DFT results

According to r²SCAN, trigonal CaBeNH (P3m1) has a K_0 of 88 GPa.
At the EAM (force field) level, hexagonal Co4PtCu (P-6) shows a K_0 of 191 GPa.
At the SevenNet-0 (machine-learned potential) level, monoclinic Fe3CoNi2 (C2/m) shows a K_0 of 138 GPa.
According to PET-OMat-S (machine-learned potential), Ni8Al2P (Immm) has a K_0 of 175 GPa.
According to rVV10, triclinic C20F18N4 (P-1) has a K_0 of 13 GPa.
At the SevenNet-0 (machine-learned potential) level, tetragonal ScCr4C4 (I4/m) shows a K_0 of 153 GPa.
At the PET-MAD-S 1.6 (machine-learned potential) level, orthorhombic TiCuGa2 (Cmcm) (in the ScCuGa2 lattice) shows a K_0 of 89 GPa.
In the lab, HfGeO4 (I41/a) shows a bulk modulus of 242 GPa (high-pressure angle-dispersive powder X-ray diffraction). According to GGA-PBEsol, HfGeO4 (I-4m2) has a K_0 of 185 GPa.
Measurements on SnO (P4/nmm) find a bulk modulus of 35 GPa (powder, energy-dispersive X-ray diffraction under pressure). According to r2SCAN+rVV10, orthorhombic SnO (tin(II) oxide) (Pnma) has a K_0 of 21 GPa.
At the r²SCAN level, Nb3MoC4 (I4/mmm) shows a K_0 of 320 GPa.
At the MACE-MPA-0 (machine-learned potential) level, cubic TiMo4Cu (F-43m) shows a K_0 of 154 GPa.
At the HSE level, orthorhombic La2AlSi2 (Immm) shows a K_0 of 76 GPa.
Experiment gives SrN6 (Fddd) a bulk modulus of 26 GPa. At the r²SCAN level, orthorhombic SrN6 (Fddd) shows a K_0 of 43 GPa.
At the SevenNet-0 (machine-learned potential) level, CsMnVF6 (P-31m) shows a K_0 of 29 GPa.
According to HSE, SrBa2YTe4 (P2/m) has a K_0 of 39 GPa.
According to SevenNet-l3i5 (machine-learned potential), MgSb2O6 (P-31m) has a K_0 of 112 GPa.